Simulation summary

Compound, Space group, Case, Functional, Remark, Result, observed
LaO2, Fm-3m, -, DFT (r2SCAN), -, computed bandgap 0.00 eV, -
HfPt7, Fm-3m, -, TM, -, volume 15.5 Å3/atom, -
In2O3, Pbcn, -1.5% biaxial strain in the (010) plane, PBE0-1/3, without LO-TO splitting, highest Γ-point phonon frequency 661 cm⁻¹, "unstrained In2O3 (cubic bixbyite, Ia-3): highest zone-centre phonon = 628 cm⁻¹ (powder, 300 K, Raman scattering)"
AlB2-type scandium diboride, -, -, DFT (PBEsol), -, phonon-limited basal-plane resistivity at 300 K 7.240 μΩ cm; electron-phonon interaction constant lambda 0.296; electron MFP at 300 K 14.20 nm, resistivity = 55 μΩ cm
TiTeHBr, R3m, -, rVV10, -, computed minimum direct energy gap 1.262 eV, -
CsRbLi2Hg2Se4, Cmm2, -, AM05, doubtful, orientationally averaged effective hole mass (harmonic average) 1.316 m₀, -
TiNiSi, P4/nmm, -, rMS-RPBEl, -, electronic density of states near the Fermi level (within about 0.2 eV) 0.538 states/eV per atom, -
LaNi2Mg, R-3m, -, DFT (r2SCAN), -, electron-phonon resistivity at 300 K 30.8 μΩ cm, -
RbGeSbBr6, P312, -1% uniaxial strain along [0001], SevenNet-l3i5 (machine-learned potential), -, volume 39.9 Å3/atom, -
PdPt2Sb2, R-3m, -1% uniaxial strain along [1-100], PET-OMat-S (machine-learned potential), -, volume 20.4 Å3/atom, -
MgZrCuZn, F-43m, -, hybrid DFT (HSE06), -, C44 72.41 GPa; Poisson's ratio ν_H in the Hill approximation 0.260; longitudinal sound velocity v_l (polycrystalline) 5.250 km/s; polycrystalline shear wave velocity 2.991 km/s; θ_D from the mean sound velocity 385.5 K, -
SnSiO4, C2221, -, DFT (r2SCAN), -, volume 16.1 Å3/atom, -
Ga3VO7, R3m, -, DFT (PBEsol), -, bulk modulus 142 GPa, -
trirutile-type MgBi2O6, -, -0.5% biaxial strain in the (001) plane, DFT (r2SCAN), -, cell parameter a 4.819 Å; lattice parameter c 9.796 Å; crystal density 7.859 g/cm3; mean nearest-neighbour distance 2.082 Å; smallest first-neighbour distance of oxygen 2.065 Å; distance from oxygen to the furthest atom in its first coordination sphere 2.113 Å, "unstrained MgBi2O6 (P42/mnm): a = 4.826, c = 9.719 Å (powder)"
La2OCl, R-3m, -, hybrid DFT (HSE06), -, C13 46.04 GPa; C33 87.56 GPa; C44 58.90 GPa; Poisson's ratio ν_H in the Hill approximation 0.231; longitudinal sound velocity v_l (polycrystalline) 4.410 km/s; polycrystalline shear wave velocity 2.608 km/s, -
AgAlP2Se5S, P1, -, SevenNet-0+D3(BJ) (machine-learned potential), without LO-TO splitting, highest Γ-point phonon frequency 461 cm⁻¹, -
CsRbY2Se4, P-6m2, -, DFT (PBEsol), -, bulk modulus 39 GPa, -
CaNiSn, P4/nmm, on the lattice of CaNiGe, DFT (r2SCAN), -, mean nearest-neighbour distance 2.652 Å; mean bond length between the Sn site and its 4 nearest neighbours 2.494 Å, -
CoCuAl2, Cmme, on the lattice of IrCuAl2, MS0, -, electronic density of states near the Fermi level (within about 0.2 eV) 0.119 states/eV per atom, -
Sb2SeSTe, Cc, -, DFT (PBEsol), -, lowest ω_opt(Γ) (< 0 if imaginary) 44.81 cm⁻¹, -
Ti3Ru4Ir, R-3m, -, DFT (PBEsol), -, C33 398.8 GPa; C44 92.68 GPa; Poisson's ratio ν_H in the Hill approximation 0.355; longitudinal sound velocity v_l (polycrystalline) 5.749 km/s; polycrystalline shear wave velocity 2.729 km/s; θ_D from the mean sound velocity 378.5 K, -
Zn3PI3, Pm, -3.6% uniaxial strain along [100], HSE03, -, computed minimum direct energy gap 2.789 eV, -
KTlSeS, Ima2, -, r2SCAN+D3(BJ), -, volume 27.0 Å3/atom, -
Li3VS2Se2, Cmm2, -, DFT (PBEsol), doubtful, orientationally averaged effective hole mass (harmonic average) 1.572 m₀, -
CaNbNO2, P4mm, -, DD-RSH-CAM, -, computed bandgap 4.14 eV, "CaNbNO2 (perovskite, Pnma): band gap = 2.0 eV"
GaAlN2, R-3m, -, DFT (PBEsol), -, "lowest ω_opt(Γ) (< 0 if imaginary) 134.3 cm⁻¹; direction-averaged lattice contribution to the thermal conductivity at 300 K 11.87 W m-1 K-1; κ_L (⊥ c, 300 K) 13.55 W m-1 K-1; lattice thermal conductivity in the c direction at 300 K 8.502 W m-1 K-1; κ_l,avg (300 K, no isotope scattering) 11.93 W m-1 K-1", -
TlErTe2, R-3m, -, HISS, "not the ground state; doubtful: the run may have ended in a false, metastable or unconverged electronic or spin state", volume 34.2 Å3/atom, -
Li2AgSn, F-43m, -, HISS, without LO-TO splitting, highest Γ-point phonon frequency 336 cm⁻¹, -
Sn3SiO8, P-4m2, at 2.5 GPa, hybrid DFT (HSE06), -, cell parameter a 3.853 Å; lattice parameter c 9.831 Å; crystal density 5.826 g/cm3; mean nearest-neighbour distance 1.919 Å; mean bond length between the Si site and its 6 nearest neighbours 1.863 Å, -
Ba2CaV2O8, R-3m, on the lattice of Ba2SrV2O8, hybrid DFT (HSE06), -, computed bandgap 5.46 eV, -
CoNiCuIn, Pmmm, -, PET-OMat-S (machine-learned potential), doubtful: the cell and its end members may not have kept one structure, mixing energy relative to Ni2CuIn and Co2CuIn in the P4/mmm structure 18.98 meV atom⁻¹, -
L12 trinickel aluminide, -, "+1.6% biaxial strain in the (001) plane, other dimensions held", DFT (r2SCAN), -, mean nearest-neighbour distance 2.513 Å; smallest first-neighbour distance of nickel 2.513 Å; distance from nickel to the furthest atom in its first coordination sphere 2.533 Å, -